* CsSmMgTe3 in Cmcm: GGA-PBE (remark: 4f levels left out) computed Eg^dir 1.78 eV
* BaYb₄O₅ in No. 87: HSE computed Eg^dir 0.94 eV
* KCuHfSe₃ in No. 63: HSE computed Eg^dir 1.15 eV; vs experiment: KCuHfSe3 (P21/m): band gap 1.3 eV (powder, diffuse reflectance)
* Cs2TlLuI6 in Fm-3m: HSEsol computed Eg^dir 3.77 eV, ρ 4.81 g/cm³
* BaCuO₂ in No. 63: HSE computed Eg^dir 3.14 eV, ρ 5.93 g/cm³
* GeV₄S₈ in No. 216: r²SCAN computed Eg^dir 0.22 eV; vs experiment: band gap 0.3 eV (single crystal, dc resistivity)
* CsHgSbSe3 in Cmc21: HSE computed Eg^dir 1.84 eV; vs experiment: CsHgSbSe3 (Cmcm): band gap 1.6 eV (powder, diffuse reflectance)
* chalcopyrite CdSiAs2 in I-42d: HSE computed Eg^dir 1.44 eV; vs experiment: band gap 1.55 eV (chalcopyrite, 298 K, direct)
* BaSrOI₂ in No. 46: HSE computed Eg^dir 4.47 eV
* KAgZnO2 in Cmcm: HSE computed Eg^dir 2.22 eV, ρ 5.00 g/cm³, energy above the convex hull of competing phases 159 meV/atom
* Zn₂SiTe₄ in No. 82: HSE computed Eg^dir 1.78 eV
* BaAgAs in No. 194: HSE computed Eg^dir 0.69 eV
* AgZn2AlTe4 in I-4: HSEsol computed Eg^dir 1.86 eV, ρ 5.58 g/cm³, energy above the convex hull of competing phases 11 meV/atom
* LiScRhBi in No. 216: HSE computed Eg^dir 0.64 eV
* Rb2KScF6 in P21/c: HSE computed Eg^dir 8.92 eV
* KFeF₄ in No. 63: HSE computed Eg^dir 4.92 eV